When Th2MnN3 [Immm] is calculated with r²SCAN+rVV10, the largest atomic moment is 2.37 μB, the magnetisation is 0.00 T, the size of the spin polarisation at Fermi level is 0.00 % and the lead of parallel spins over the best other order is -82.4 meV per magnetic atom.
We ran r2SCAN on Ta2Co5Ir [P4/mmm] and found that its largest atomic moment is 1.39 μB, its magnetisation is 0.43 T, its size of the spin polarisation at Fermi level is 79 % and its lead of parallel spins over the best other order is 10.9 meV per magnetic atom.
When AlCo2Nd [R-3m] is calculated with r2SCAN (remark: 4f moments left out), the largest atomic moment is 1.63 μB, the magnetisation is 0.00 T, the size of the spin polarisation at Fermi level is 0.00 % and the lead of parallel spins over the best other order is -25 meV per magnetic atom.
When CoZr4As6O24 [R-3] is calculated with r²SCAN+U (remark: the magnetic order is undecided), the largest atomic moment is 2.69 μB, the magnetisation is 0.07 T and the lead of parallel spins over the best other order is 0.0 meV per magnetic atom.
We ran r²SCAN+U+rVV10 on LiCa2Mg12Ni4AlO20 [C2/m] and found that its largest atomic moment is 1.65 μB, its magnetisation is 0.00 T and its lead of parallel spins over the best other order is -106 meV per magnetic atom.
We ran r²SCAN+D4 on U2GeSe [C2/c] and found that its largest atomic moment is 2.41 μB, its magnetisation is 0.00 T, its size of the spin polarisation at Fermi level is 0.00 % and its lead of parallel spins over the best other order is -11 meV per magnetic atom.
We ran r2SCAN on GaRu7Fe6 [R-3] and found that its largest atomic moment is 3.18 μB, its magnetisation is 0.00 T, its size of the spin polarisation at Fermi level is 0.00 % and its lead of parallel spins over the best other order is -58 meV per magnetic atom.
When Ni31Li2O32 [R-3m] is calculated with r2SCAN, the largest atomic moment is 1.59 μB, the magnetisation is 0.04 T and the lead of parallel spins over the best other order is -161 meV per magnetic atom.
We ran r2SCAN on VTiCN [P4/nmm] (remark: the magnetic order is undecided) and found that its largest atomic moment is 0.21 μB, its magnetisation is 0.00 T, its size of the spin polarisation at Fermi level is 0.00 % and its lead of parallel spins over the best other order is -1 meV per magnetic atom.
When CrCaB4 [Cmmm] is calculated with r2SCAN, the largest atomic moment is 2.06 μB, the magnetisation is 0.00 T and the lead of parallel spins over the best other order is -262 meV per magnetic atom.
We ran r2SCAN on La4Ni17Ru3 [P-62m] (remark: the magnetic order is undecided) and found that its largest atomic moment is 0.81 μB, its magnetisation is 0.31 T, its size of the spin polarisation at Fermi level is 39 % and its lead of parallel spins over the best other order is 1 meV per magnetic atom.
When MoO(OH) [Pnma] is calculated with r²SCAN+U, the largest atomic moment is 1.73 μB, the magnetisation is 0.00 T and the lead of parallel spins over the best other order is -32 meV per magnetic atom.
When FeNaAs2O7 [C2] is calculated with r²SCAN+U, the largest atomic moment is 4.05 μB, the magnetisation is 0.00 T and the lead of parallel spins over the best other order is -18 meV per magnetic atom.
When Al3OsHf2 [P63/mmc] is calculated with r2SCAN (remark: the magnetic order is undecided), the largest atomic moment is 0.10 μB, the magnetisation is 0.03 T, the size of the spin polarisation at Fermi level is 4 % and the lead of parallel spins over the best other order is 1 meV per magnetic atom.
When Zr2MoAl3 [P63/mmc] is calculated with r2SCAN, the largest atomic moment is 0.20 μB, the magnetisation is 0.09 T, the size of the spin polarisation at Fermi level is 6 % and the lead of parallel spins over the best other order is 14 meV per magnetic atom.
We ran r²SCAN+U on Ta2Mn4O9 [P-3c1] and found that its largest atomic moment is 4.22 μB, its magnetisation is 0.00 T and its lead of parallel spins over the best other order is -40 meV per magnetic atom. Experiment gives Ta2Mn4O9 (P-3c1) an ordered moment of 4.8 μB (trigonal corundum-derived, for Mn, 1 K, powder neutron diffraction).
We ran r²SCAN+rVV10 on Bi4Sn3Ti9Cs [P-6m2] and found that its largest atomic moment is 0.70 μB, its magnetisation is 0.01 T, its size of the spin polarisation at Fermi level is 38 % and its lead of parallel spins over the best other order is -11 meV per magnetic atom.
When Pt2Ni [P-3m1] is calculated with r2SCAN, the largest atomic moment is 1.17 μB, the magnetisation is 0.00 T, the size of the spin polarisation at Fermi level is 0.00 % and the lead of parallel spins over the best other order is -43 meV per magnetic atom.
We ran r2SCAN on Zr16CsSe18 [Pmm2] and found that its largest atomic moment is 0.33 μB, its magnetisation is 0.00 T, its size of the spin polarisation at Fermi level is 0.00 % and its lead of parallel spins over the best other order is -14 meV per magnetic atom.
When MnLi3K2O4 [P-1] is calculated with r²SCAN+U, the largest atomic moment is 3.13 μB, the magnetisation is 0.00 T and the lead of parallel spins over the best other order is -5.8 meV per magnetic atom.
We ran r2SCAN on Sn15TcGe32Si16 [P-4] (remark: the magnetic order is undecided) and found that its largest atomic moment is 0.79 μB and its magnetisation is 0.00 T.
We ran r2SCAN on V5O9 [C2/m] (remark: the magnetic order is undecided) and found that its largest atomic moment is 1.27 μB, its magnetisation is 0.53 T, its size of the spin polarisation at Fermi level is 100 % and its lead of parallel spins over the best other order is 0.0 meV per magnetic atom.
We ran r2SCAN on Pr12AlGe8Si3 [Amm2] (remark: 4f moments left out) and found that its largest atomic moment is 0.13 μB, its magnetisation is 0.00 T, its size of the spin polarisation at Fermi level is 0.00 % and its lead of parallel spins over the best other order is -7 meV per magnetic atom.
When PbNi [P4/nmm] is calculated with r2SCAN (remark: the magnetic order is undecided), the largest atomic moment is 0.79 μB, the magnetisation is 0.00 T, the size of the spin polarisation at Fermi level is 0.00 % and the lead of parallel spins over the best other order is -2 meV per magnetic atom.
We ran HSEsol on Cd2FeB2F14 [P-1] (remark: the magnetic order is undecided) and found that its largest atomic moment is 3.23 μB and its magnetisation is 0.18 T.
We ran r2SCAN on SnOs2Sc3Cs [I4/mmm] (remark: the magnetic order is undecided) and found that its largest atomic moment is 0.10 μB, its magnetisation is 0.02 T and its size of the spin polarisation at Fermi level is 38 %.
We ran r²SCANh on NiTeO3 [P63] and found that its largest atomic moment is 1.69 μB, its magnetisation is 0.00 T and its lead of parallel spins over the best other order is -2 meV per magnetic atom. When NiTeO3 (Pnma) is measured, the ordered moment is 1.88 μB (for Ni, along b, 2.5 K, neutron powder diffraction).
We ran r2SCAN on Ni6Li2O7 [Fm-3m] and found that its largest atomic moment is 1.38 μB, its magnetisation is 0.00 T, its size of the spin polarisation at Fermi level is 0.00 % and its lead of parallel spins over the best other order is -66 meV per magnetic atom.
We ran r2SCAN on Al4Mn [Im-3m] and found that its largest atomic moment is 1.88 μB, its magnetisation is 0.00 T, its size of the spin polarisation at Fermi level is 0.00 % and its lead of parallel spins over the best other order is -146 meV per magnetic atom.
When LiMgFe4As4 [P4mm] is calculated with r2SCAN, the largest atomic moment is 2.82 μB, the magnetisation is 0.00 T, the size of the spin polarisation at Fermi level is 0.00 % and the lead of parallel spins over the best other order is -106 meV per magnetic atom.
We ran r²SCAN+U+rVV10 on alpha-V2CoO6 [C2/m] and found that its largest atomic moment is 2.56 μB, its magnetisation is 0.00 T and its lead of parallel spins over the best other order is -1 meV per magnetic atom. As measured, V2CoO6 (C2/m) has an ordered moment of 4.77 μB (for Co, 4 K, neutron powder diffraction) and a saturation moment per atom of 0.5 μB (powder, in a saturating field, 2 K, SQUID-VSM).
We ran r2SCAN on Ag3Pt3Ir3Ni [R-3m] and found that its largest atomic moment is 1.09 μB, its magnetisation is 0.00 T, its size of the spin polarisation at Fermi level is 0.00 % and its lead of parallel spins over the best other order is -32 meV per magnetic atom.